Al₄Fe₅Mn (C2/m, No. 12) | r2SCAN | largest site-resolved magnetic moment: 3.45 μ_B | magnetic polarization J: 0.00 T | abs((N_↑ − N_↓)/(N_↑ + N_↓)) at E_F: 0.00 %
Mo₇Nb₈TaO₃₂ (Fmmm, No. 69) | r²SCAN+U (remark: the magnetic order is undecided) | largest site-resolved magnetic moment: 1.71 μ_B | magnetic polarization J: 0.06 T | abs((N_↑ − N_↓)/(N_↑ + N_↓)) at E_F: 0.00 % | energy by which FM order is favored over the best competing order: -41 meV per magnetic atom
AgYbGe (P6̄2m, No. 189) | r2SCAN (remark: the magnetic order is undecided) | largest site-resolved magnetic moment: 0.36 μ_B | magnetic polarization J: 0.08 T | abs((N_↑ − N_↓)/(N_↑ + N_↓)) at E_F: 71 % | energy by which FM order is favored over the best competing order: 1 meV per magnetic atom; vs experiment: ordered moment = 1.62 μB (for Yb, neutron diffraction)
AlNi₆Sc₁₂ (Im3̄, No. 204) | r²SCAN+rVV10 (remark: the magnetic order is undecided) | largest site-resolved magnetic moment: 0.06 μ_B | magnetic polarization J: 0.07 T | abs((N_↑ − N_↓)/(N_↑ + N_↓)) at E_F: 23 % | energy by which FM order is favored over the best competing order: 3 meV per magnetic atom
2H-BaCoO3 (P63/mmc) | r2SCAN (remark: the magnetic order is undecided) | largest site-resolved magnetic moment: 0.77 μ_B | magnetic polarization J: 0.18 T | abs((N_↑ − N_↓)/(N_↑ + N_↓)) at E_F: 100 % | energy by which FM order is favored over the best competing order: 2.4 meV per magnetic atom; vs experiment: ordered moment = 0.53 μB (for Co, by neutron diffraction, on a powder)
Fe₃MnTi₂ (P6₃/mmc, No. 194) | r2SCAN | largest site-resolved magnetic moment: 2.87 μ_B | magnetic polarization J: 1.00 T | abs((N_↑ − N_↓)/(N_↑ + N_↓)) at E_F: 32 %
VBa₃O₅ (P4/ncc, No. 130) | r²SCAN+U (remark: the magnetic order is undecided) | largest site-resolved magnetic moment: 0.72 μ_B | magnetic polarization J: 0.00 T | energy by which FM order is favored over the best competing order: 0.0 meV per magnetic atom
NiLa₃Si₃ (Imm2, No. 44) | r2SCAN (remark: the magnetic order is undecided) | largest site-resolved magnetic moment: 0.09 μ_B | magnetic polarization J: 0.04 T | abs((N_↑ − N_↓)/(N_↑ + N_↓)) at E_F: 21 %
PdCeSb (P6₃/mmc, No. 194) | r2SCAN (remark: the magnetic order is undecided) | largest site-resolved magnetic moment: 1.05 μ_B | magnetic polarization J: 0.00 T | energy by which FM order is favored over the best competing order: -1 meV per magnetic atom; vs experiment: PdCeSb (hexagonal): saturation moment per atom = 0.4 μB (4.2 K, magnetization isotherm); PdCeSb (phase not stated): ordered moment = 0.9 μB (for Ce, low temperature)
cupromolybdite (Mo₂Cu₃O₉) | r2SCAN | largest site-resolved magnetic moment: 0.68 μ_B | magnetic polarization J: 0.00 T | energy by which FM order is favored over the best competing order: -17 meV per magnetic atom; vs experiment: ordered moment = 0.74 μB (for Cu, the largest of the copper sites' moments, at 1.6 K, by neutron diffraction, on a powder)
CoTh₃Si₂ (Pnma, No. 62) | r2SCAN | largest site-resolved magnetic moment: 0.79 μ_B | magnetic polarization J: 0.09 T | abs((N_↑ − N_↓)/(N_↑ + N_↓)) at E_F: 22 % | energy by which FM order is favored over the best competing order: 19 meV per magnetic atom
Sr2NbO4 (Cmce) | r2SCAN | largest site-resolved magnetic moment: 0.30 μ_B | magnetic polarization J: 0.00 T | abs((N_↑ − N_↓)/(N_↑ + N_↓)) at E_F: 0.00 % | energy by which FM order is favored over the best competing order: -4 meV per magnetic atom
In₂Ir₂O₈H (P1, No. 1) | r2SCAN (remark: the magnetic order is undecided) | largest site-resolved magnetic moment: 0.52 μ_B | magnetic polarization J: 0.00 T | abs((N_↑ − N_↓)/(N_↑ + N_↓)) at E_F: 0.00 % | energy by which FM order is favored over the best competing order: -2.7 meV per magnetic atom
Sr7RhRu8F48 (P1) | r²SCANh (remark: the magnetic order is undecided) | largest site-resolved magnetic moment: 2.24 μ_B | magnetic polarization J: 0.10 T | energy by which FM order is favored over the best competing order: -1 meV per magnetic atom
Ni3In (Pm-3m) | PBEsol | largest site-resolved magnetic moment: 0.25 μ_B | magnetic polarization J: 0.16 T | abs((N_↑ − N_↓)/(N_↑ + N_↓)) at E_F: 63 % | energy by which FM order is favored over the best competing order: 5 meV per magnetic atom
DyMn2Ge2 (I4/mmm) | r2SCAN (remark: 4f moments left out) | largest site-resolved magnetic moment: 3.53 μ_B | magnetic polarization J: 0.00 T | abs((N_↑ − N_↓)/(N_↑ + N_↓)) at E_F: 0.00 % | energy by which FM order is favored over the best competing order: -55 meV per magnetic atom; vs experiment: ordered moment = 10.2 μB (for Dy)
RhFe₇ (P6̄m2, No. 187) | r2SCAN | largest site-resolved magnetic moment: 2.97 μ_B | magnetic polarization J: 2.40 T | abs((N_↑ − N_↓)/(N_↑ + N_↓)) at E_F: 66 %
Nb₄Ta₄Ti (I4/mmm, No. 139) | r2SCAN | largest site-resolved magnetic moment: 0.61 μ_B | magnetic polarization J: 0.00 T | abs((N_↑ − N_↓)/(N_↑ + N_↓)) at E_F: 0.00 % | energy by which FM order is favored over the best competing order: -12 meV per magnetic atom
NiIn8As7S32 (C2) | r²SCANh (remark: the magnetic order is undecided) | largest site-resolved magnetic moment: 0.58 μ_B | magnetic polarization J: 0.01 T
Pt₃TmSi₂ (Imma, No. 74) | r2SCAN (remark: 4f moments left out; the magnetic order is undecided) | largest site-resolved magnetic moment: 0.09 μ_B | magnetic polarization J: 0.03 T | abs((N_↑ − N_↓)/(N_↑ + N_↓)) at E_F: 13 %
K2NiF4-type MoSr₂O₄ | r2SCAN | largest site-resolved magnetic moment: 0.85 μ_B | magnetic polarization J: 0.00 T | abs((N_↑ − N_↓)/(N_↑ + N_↓)) at E_F: 0.00 % | energy by which FM order is favored over the best competing order: -72 meV per magnetic atom
Co₄FePr (P6̄m2, No. 187) | r2SCAN (remark: 4f moments left out) | largest site-resolved magnetic moment: 2.91 μ_B | magnetic polarization J: 1.20 T | abs((N_↑ − N_↓)/(N_↑ + N_↓)) at E_F: 54 % | energy by which FM order is favored over the best competing order: 73 meV per magnetic atom
Cr₃LiO₈ (Pnnm, No. 58) | r²SCAN+U | largest site-resolved magnetic moment: 2.36 μ_B | magnetic polarization J: 0.00 T | energy by which FM order is favored over the best competing order: -12 meV per magnetic atom
SnCrO₂ (R3̄m, No. 166) | r2SCAN (remark: the magnetic order is undecided) | largest site-resolved magnetic moment: 2.48 μ_B | magnetic polarization J: 0.65 T | abs((N_↑ − N_↓)/(N_↑ + N_↓)) at E_F: 3 % | energy by which FM order is favored over the best competing order: 0.0 meV per magnetic atom
fluorite-type manganous fluoride | r2SCAN | largest site-resolved magnetic moment: 4.37 μ_B | magnetic polarization J: 0.00 T | energy by which FM order is favored over the best competing order: -13.1 meV per magnetic atom; vs experiment: MnF2 (rutile, P42/mnm): ordered moment = 5 μB (for Mn)
D019 Mn₃Ge | r2SCAN | largest site-resolved magnetic moment: 3.67 μ_B | magnetic polarization J: 0.56 T | abs((N_↑ − N_↓)/(N_↑ + N_↓)) at E_F: 27 % | energy by which FM order is favored over the best competing order: -88 meV per magnetic atom; vs experiment: ordered moment = 2.4 μB (D0_19, for Mn, 77 K, composition Mn3.4Ge); Mn3Ge (D0_22, I4/mmm): saturation magnetisation = 0.09 T (298 K)
GaCo₃ (Fm3̄m, No. 225) | r2SCAN | largest site-resolved magnetic moment: 2.12 μ_B | magnetic polarization J: 1.28 T | abs((N_↑ − N_↓)/(N_↑ + N_↓)) at E_F: 61 % | energy by which FM order is favored over the best competing order: 73.5 meV per magnetic atom
Co3Ru (Pm-3m) | r2SCAN | largest site-resolved magnetic moment: 2.05 μ_B | magnetic polarization J: 1.77 T | abs((N_↑ − N_↓)/(N_↑ + N_↓)) at E_F: 32 % | energy by which FM order is favored over the best competing order: 114 meV per magnetic atom
MnAs₂O₆ (P3̄1m, No. 162) | r²SCAN+rVV10 | largest site-resolved magnetic moment: 4.28 μ_B | magnetic polarization J: 0.00 T | energy by which FM order is favored over the best competing order: -9 meV per magnetic atom
MoTaO₅ (C2/c, No. 15) | r²SCAN+U+rVV10 | largest site-resolved magnetic moment: 0.52 μ_B | magnetic polarization J: 0.00 T | energy by which FM order is favored over the best competing order: -1 meV per magnetic atom
Ti4Fe4Si7 (I4/mmm) | r2SCAN | largest site-resolved magnetic moment: 1.56 μ_B | magnetic polarization J: 0.00 T | abs((N_↑ − N_↓)/(N_↑ + N_↓)) at E_F: 0.00 % | energy by which FM order is favored over the best competing order: -30 meV per magnetic atom
AgHf8Zr7O32 (P1) | r2SCAN (remark: the magnetic order is undecided) | largest site-resolved magnetic moment: 0.44 μ_B | magnetic polarization J: 0.02 T | energy by which FM order is favored over the best competing order: 0.0 meV per magnetic atom